DFT results

Calculations on Ti$_{2}$GaN (R3m) with r²SCAN yield a lowest optical phonon at the zone centre (negative if imaginary) of 122.2 cm⁻¹. With PBEsol, we obtain for Na$_{2}$GeBrCl$_{3}$ (Amm2) a formation energy of -1.4 eV/atom. Calculations on Sc$_{3}$Pd$_{2}$Au (P4/mmm) with HSE03 yield a volume of 19 Å³/atom. With PET-MAD-S 1.6 (machine-learned potential), we obtain for NaLuS$_{2}$ (R$\bar{3}$m) (-1.5% biaxial strain parallel to (0001)) a volume of 21 Å³/atom. Experimentally, unstrained NaLuS2 (R-3m) has a volume of 21.69 Å³/atom (300 K, diffraction).